First-principles data

rutile VO2 [P42/mnm], +1.5% biaxial strain in the (110) plane / SevenNet-0 (machine-learned potential) / volume: 10.6 Å³/atom; vs lab value: unstrained VO2 (P42/mnm): volume = 9.77 Å³/atom (diffraction)
TaMo2 [Cmcm] / EAM (force field) (remark: without LO-TO splitting) / top optical phonon: 244 cm-1
LaLi4Ag2 [I4/mmm] / vdW-DF-C09 / calculated band gap: 0.00 eV
TiSiO4 [P2/c] / r2SCAN meta-GGA / mean distance from the Ti site to its 6 nearest neighbours: 1.963 Å
HfTi4Se10 [P-3m1], on the lattice of HfZr4Se10 / r2SCAN+rVV10 (remark: without LO-TO splitting) / top optical phonon: 263 cm-1
TiNbSe4 [P2/m], -1% biaxial strain in the (001) plane / rVV10 / volume: 22.3 Å³/atom
Ti2PtN [R-3m] / HISS / density of states within about 0.2 eV of the Fermi level: 0.383 states/eV per atom / mean Fermi velocity: 5.294 10⁵ m/s
ZrPt2In [Fm-3m] / DFT (PBEsol) / energy of formation: -0.82 eV/atom
LiCuSc2Se4 [I-42m], +5.4% shear strain between [100] and [001] / r2SCAN meta-GGA / mean distance to the nearest neighbour: 2.490 Å / shortest distance from Cu to its first shell of neighbours: 2.441 Å / longest distance from Cu to its first shell of neighbours: 2.456 Å
MgVO3 [Cmcm], +1.6% biaxial strain in the (100) plane / DFT-LDA / largest spin moment on one atom: 1.111 μB
γ-TaNO / HSE06 hybrid DFT / lowest optical phonon at the zone centre (negative if imaginary): 72.66 cm⁻¹
Nb2PtPd3 [Pmm2] / DFT (PBEsol) (remark: without LO-TO splitting) / top optical phonon: 211 cm-1
CaNiAlSi2 [I-4m2] / HSE06 hybrid DFT / density of states within about 0.2 eV of the Fermi level: 0.191 states/eV per atom / shear modulus (Hill average): 64.34 GPa / Young's modulus (Hill average): 159.2 GPa / elastic constant C11: 171.2 GPa / elastic constant C12: 53.97 GPa / elastic constant C13: 60.36 GPa
Y2ScCuAg2O6 [C2] / DFT (PBEsol) / mean electronic relative permittivity: 5.444 / long-wavelength refractive index (mean over directions): 2.333
Si4CGe3 [P-4m2] / r2SCAN-L / energy of formation: 0.25 eV/atom
CsK2Br3 [Immm] / SevenNet-l3i5 (machine-learned potential) / lowest optical phonon at the zone centre (negative if imaginary): 30.79 cm⁻¹
K2PbGeBr6 [R3], at 1.5 GPa / DFT (PBEsol) / volume: 32.3 Å³/atom
ZrAuLi [I4mm] / r2SCAN meta-GGA / bulk modulus: 95 GPa
SrPd2As2 [Fmmm] / PBEsol+DMFT / largest lasting moment of a d shell in the paramagnet: 0.017 μB / largest instantaneous moment of a d shell: 0.703 μB / mass enhancement of the quasiparticles: 1.021
Ag2SbTe [P-6m2] / r2SCAN meta-GGA / energy of formation: 0.07 eV/atom
Pb2ZnS3 [Immm], on the lattice of Pb2CdS3 / HSE06 hybrid DFT / calculated band gap: 0.83 eV
Mg2Cd3Te5 [I-4m2], +2.4% uniaxial strain along [100] / DFT (PBEsol) / volume: 34.1 Å³/atom
ScPd5Sb [P4/mmm] / mBEEF / density of states within about 0.2 eV of the Fermi level: 0.191 states/eV per atom
Mg6Pd2Ga [P-3m1] / DFT (PBEsol) / energy of formation: -0.35 eV/atom
CdPbF6 [R-3] / r2SCAN meta-GGA (remark: without LO-TO splitting) / top optical phonon: 541 cm-1
Sb3Al3N2As4 [P3m1] / HSE06 hybrid DFT / volume: 22.3 Å³/atom
Ga2BP3 [Cmc2_1], -0.75% uniaxial strain along [010] / rSCAN / calculated smallest direct gap: 1.833 eV
MgAg2SnSe4 [P-42m], +1.5% uniaxial strain along [001] / r2SCAN meta-GGA (remark: without LO-TO splitting) / top optical phonon: 290 cm-1
Te4SbAs3I4 [Cm] / r2SCAN+D3(BJ) / mean electron mass: 0.27 m_e
Al6Ge5 [R-3c] / DFT (PBEsol) (remark: without LO-TO splitting) / top optical phonon: 348 cm-1
K5H4F [Immm] / r2SCAN meta-GGA / lowest optical phonon at the zone centre (negative if imaginary): 75.87 cm⁻¹ / mean electronic relative permittivity: 2.441 / long-wavelength refractive index (mean over directions): 1.562
MnPd2 [C2/m] / DFT (PBEsol) (remark: not the ground state) / calculated band gap: 0.00 eV